Computed values

Task: estimate the rev-vdW-DF2 result for trigonal tin rhenium selenide SnReSe₄ [P3̄m1, No. 164] (pressurized to 0.5 GPa).
Answer: net spin moment 0.15 Bohr magnetons per atom

Task: estimate the WC result for rhombohedral GeSc₂Se₂Te₂ [R3̄m, No. 166] (remark: doubtful: it includes the strain energy of another functional's geometry).
Answer: ΔH_f -0.55 eV atom⁻¹

Task: estimate the PET-OMAD-S (machine-learned potential) result for orthorhombic hafnium niobium silicide HfNb₃Si₄ [Pmmm, No. 47].
Answer: mean atomic volume 15.9 Å^3/atom

Task: estimate the DFT-PBE result for WTiO4 [Cmmm].
Answer: mean atomic volume 11.1 Å^3/atom

Q: What does revPBE give for zinc-blende magnesium sulphide?
A: The bulk modulus B is 52 GPa.
In experiments on MgS (Fm-3m), the bulk modulus is 78.9 GPa (powder, high-pressure equation of state).

Q: What does DFT-PBE give for rhombohedral barium hexafluorostannate [R3̄, No. 148] (ε_biax = +0.75% in the (0001) plane)?
A: The electron effective mass m* is 0.64 mₑ.

Q: What does DFT-PBEsol give for rhombohedral cadmium zinc sulfide CdZn₄S₅ [R3m, No. 160] (ε_biax = -1.2% in the (0001) plane)?
A: The strain energy E_s is 2.851 meV per atom and the mean biaxial stress (tension positive) is -1.713 GPa.

Q: What does PET-OMat-S (machine-learned potential) give for CuPt-ordered AsGa₂Sb [R3m, No. 160]?
A: The mean atomic volume is 26.9 Å^3/atom.

Task: estimate the SevenNet-0 (machine-learned potential) result for tetragonal CoFeMn₂Ti₂V₂ [P4mm, No. 99] (uniaxially strained by +1% along [001]).
Answer: strain energy E_s 0.639 meV per atom and uniaxial stress (tension positive) 1.644 GPa

Task: estimate the PET-OMat-S (machine-learned potential) result for trigonal indium aluminum gallium antimonide In₃AlGa₂Sb₆ [P31m, No. 157].
Answer: C44 18.11 GPa, VRH Poisson's ratio 0.273, Vickers hardness (empirical model) 3.214 GPa, polycrystalline longitudinal sound velocity 3.639 km s⁻¹, speed of sound (shear waves, polycrystal) 2.032 km s⁻¹ and Debye temperature from elastic constants 209.3 K

Task: estimate the PBE+D3 result for rutile MgF2 [P42/mnm] (-4.5% uniaxial strain along [100]).
Answer: strain energy E_s 5.296 meV per atom and uniaxial stress (tension positive) -2.997 GPa

Q: What does DFT-PBEsol give for Al2NP [P3m1]?
A: The crystallographic density D_x is 2.747 g/cm^3, the average nearest-neighbor distance ⟨d_NN⟩ is 2.050 Å, the lattice constant a is 3.483 Å, the c-axis length is 17.08 Å and the average distance from the Al site to the atoms in its nearest-neighbour shell is 2.131 Å.